Calculated properties

Formula	Symmetry	Case	Method	Remark	Result	measured
SnSbSe (100) surface	C2/m	-	r2SCAN+rVV10	-	ionization potential 4.93 eV	-
W3CuY4Sr8O24	P-1	-	HSE06 hybrid DFT	-	formation energy -2.86 eV/atom	-
NiCo2Ta	R-3m	-	r2SCAN meta-GGA	-	density 12.54 g/cm³; cohesive energy 5.70 eV/atom; states at Fermi level 0.46 per eV per atom	-
LaIn3S6	P21/m	-	r2SCAN meta-GGA	-	density 4.96 g/cm³; energy above competing phases 31 meV/atom; cohesive energy 4.07 eV/atom	LaIn3S6 (orthorhombic, Pbam): density = 4.1 g/cm³ (directly measured density)
tetragonal AgTmTe2	-	-	r2SCAN0	4f levels left out	calculated least direct gap 2.26 eV	-
Al2Si2O7	C2/c	-	PBE0	-	calculated band gap 7.92 eV	-
TiGeTe	Immm	-	r2SCAN+rVV10	-	density 6.82 g/cm³; energy above competing phases 150 meV/atom; cohesive energy 4.32 eV/atom; states at Fermi level 0.54 per eV per atom	-
V2Sr3O7	I4/mmm	-	r2SCAN+U	-	calculated band gap 0.86 eV	-
PdGa2	Fm-3m	(110) surface	r2SCAN meta-GGA	-	work function 4.57 eV	-
Al5C3N	P63/mmc	-	the RPA on formation and cohesion (on r2SCAN's orbitals)	-	cohesive energy by the RPA 5.24 eV per atom; formation energy by the RPA -0.55 eV per atom	-
α-Mn3O4	-	-	spin-polarised G₀W₀@HSE06	-	margin from the conduction edge up to the lowest empty d level by G0W0 from HSE06 0.00 eV	-
Ga2Ca2O5	Ima2	-	r2SCAN meta-GGA	-	density 4.58 g/cm³; energy above competing phases 9 meV/atom; cohesive energy 5.30 eV/atom	-
Ti4BN2	Cmcm	-	r2SCAN meta-GGA	-	bulk modulus 232 GPa	-
MnNaO4	P21/c	-	r2SCAN+rVV10	-	bulk modulus 28 GPa	-
gupeiite (Fe3Si)	-	-	OFR2	-	formation energy -0.29 eV/atom	formation enthalpy = -81 kJ/mol
ordered FeGa0.2Al0.8	P4/mmm	-	r2SCAN meta-GGA	-	density 5.93 g/cm³; energy above competing phases 5 meV/atom; cohesive energy 4.28 eV/atom; states at Fermi level 0.21 per eV per atom	-
CoC4H2O4·3H2O	P-1	-	derived from the RPA on the spins' coupling (on r2SCAN+U's orbitals)	too small to rank the orders	lead of the best antiparallel order over parallel spins by the RPA 0.0 meV per magnetic atom	-
La3Ni2Ge2	Immm	-	r2SCAN meta-GGA	-	volume 23.7 Å³/atom	-
MnTlF6	P-1	-	r2SCAN+U	-	density 5.56 g/cm³; energy above competing phases 24 meV/atom	-
LiBF4	P3121	-	diffusion Monte Carlo on cohesion (with LDA's fixed nodes, against r2SCAN)	-	correction by diffusion Monte Carlo to the cohesive energy 0.06 eV per atom	-
Bi2Sr4O	I4mm	-	HSE06 hybrid DFT	-	calculated least direct gap 1.60 eV; calculated band gap with spin-orbit coupling 0.88 eV	-
Fe3Co7	C2/m	(31-2) surface	r2SCAN meta-GGA	-	work function 4.86 eV	-
Na2Sb4O7	C2/c	-	diffusion Monte Carlo on cohesion (with LDA's fixed nodes)	-	cohesive energy by diffusion Monte Carlo 4.05 eV per atom	-
In2Te	P-3m1	-	r2SCAN+rVV10	-	shear modulus 7 GPa; Young's modulus 20 GPa	-